Calculations on KO4Cl [F-43m] with DFT (PBE) yield an atomic volume of 19 A^3/atom. When it is measured, the volume is 17.37 Å³/atom (diffraction).
Calculations on wurtzite BeO (+1.6% isotropic strain within the (10-10) plane) with Tersoff (force field) yield an atomic volume of 8 A^3/atom. Experiment gives unstrained BeO (P63mc) a volume of 6.90 Å³/atom (diffraction).
Calculations on cubic KSc3VP4 [P-43m] (-1.2% isotropic strain within the (001) plane) with DFT (PBEsol) yield an atomic volume of 26 A^3/atom.
With LAK, we obtain for Ba2ZrTiO6 [Fm-3m] an atomic volume of 14 A^3/atom.
With DFT (PBE), we obtain for H2PbAlO2F3 [P-1] an atomic volume of 12 A^3/atom. Measurements on it find a volume of 11.03 Å³/atom (diffraction).
Calculations on MnP-type NiSi (under 15 GPa) with PET-OMAD-S (machine-learned potential) yield an atomic volume of 11 A^3/atom. In experiments on NiSi (Pnma) at ambient pressure, the volume is 12.09 Å³/atom (diffraction).
With DFT (PBE), we obtain for hcp Tc an atomic volume of 15 A^3/atom. As measured, Tc (P63/mmc) has a volume of 14.30 Å³/atom (diffraction).
With PET-MAD-S 1.6 (machine-learned potential), we obtain for monoclinic ordered NiGe0.5Si0.5 [P2_1/m] (under 4 GPa) an atomic volume of 12 A^3/atom.
With revPBE+D3(BJ), we obtain for AuIn [P4/mmm] (+1% uniaxial strain along [001]) an atomic volume of 20 A^3/atom.
With rev-vdW-DF2, we obtain for MgRuAs2 [R3m] an atomic volume of 23 A^3/atom.
With r2SCAN meta-GGA, we obtain for TlCl [Fm-3m] an atomic volume of 33 A^3/atom. Measurements on TlCl (Pm-3m) find a volume of 29.68 Å³/atom (diffraction).
Calculations on monoclinic Ge7Se6Te [C2/m] (under 3 GPa) with MACE-MPA-0 (machine-learned potential) yield an atomic volume of 22 A^3/atom.
With PET-OMAD-S (machine-learned potential), we obtain for Ti3VC2N2 [R3m] an atomic volume of 9 A^3/atom.
Calculations on Y2AlN3 [P-3m1] (at 8 GPa) with r2SCAN+rVV10 yield an atomic volume of 12 A^3/atom.
Calculations on LaBiAl2O6 [P4/nbm] with MACE-MPA-0 (machine-learned potential) yield an atomic volume of 11 A^3/atom.
With DFT (PBE), we obtain for rhombohedral La2ScAlO6 [R-3] an atomic volume of 12 A^3/atom.
Calculations on Be2YN2Cl [P-6m2] with PET-OMat-S (machine-learned potential) yield an atomic volume of 12 A^3/atom.
With r2SCAN meta-GGA, we obtain for KYHf2O6 [P4/mmm] an atomic volume of 13 A^3/atom.
Calculations on monoclinic Zr3Nb2O10 [C2/m] (uniaxial [100] strain of -0.8%) with DFT (PBEsol) yield an atomic volume of 11 A^3/atom.
Calculations on monoclinic ordered CdS0.8Se0.2 [Cm] with WC yield an atomic volume of 26 A^3/atom.
Calculations on FePtNi2 [Pmmm] (-1.2% biaxial strain in the (001) plane) with EAM (force field) yield an atomic volume of 11 A^3/atom.
Calculations on cubic HfS2 [Pa-3] with PBE+D3(BJ) yield an atomic volume of 20 A^3/atom.
With MACE-MPA-0 (machine-learned potential), we obtain for trigonal ordered Ta0.5Nb0.5C [P3m1] an atomic volume of 11 A^3/atom.
With r2SCAN meta-GGA, we obtain for monoclinic TiO (+1% isotropic strain within the (001) plane) an atomic volume of 11 A^3/atom. Measurements on unstrained TiO (C2/m) find a volume of 10.80 Å³/atom (diffraction).
Calculations on orthorhombic MnTe [Cmc2_1] (uniaxial [010] strain of +0.75%) with DFT (PBEsol) yield an atomic volume of 29 A^3/atom. Experiment gives unstrained MnTe (P63/mmc) a volume of 25.20 Å³/atom (diffraction).
Calculations on Ga4AsSb3 [Cm] (at 1 GPa) with MACE-MPA-0 (machine-learned potential) yield an atomic volume of 28 A^3/atom.
With PET-MAD-S 1.6 (machine-learned potential), we obtain for orthorhombic In3GaN2As2 [Pmm2] an atomic volume of 20 A^3/atom.
Calculations on rhombohedral ordered Mg2Si0.5Ge0.5 [R-3m] (-0.8% isotropic strain within the (0001) plane) with PET-MAD-S 1.6 (machine-learned potential) yield an atomic volume of 21 A^3/atom.
Calculations on LaCuAl3 [I4mm] with r2SCAN meta-GGA yield an atomic volume of 20 A^3/atom.
Calculations on Bi2RuFeO6 [R3] (-1% biaxial strain in the (0001) plane) with PET-OMat-S (machine-learned potential) yield an atomic volume of 13 A^3/atom.
Calculations on RbGa3 [I-4m2] (+1.2% biaxial strain in the (100) plane) with SevenNet-0+D3(BJ) (machine-learned potential) yield an atomic volume of 25 A^3/atom.
Calculations on tetragonal NbNO [I4_1md] (+3% isotropic strain within the (001) plane) with DFT (PBE) yield an atomic volume of 14 A^3/atom. In experiments on unstrained NbNO (P21/c), the volume is 10.65 Å³/atom (diffraction).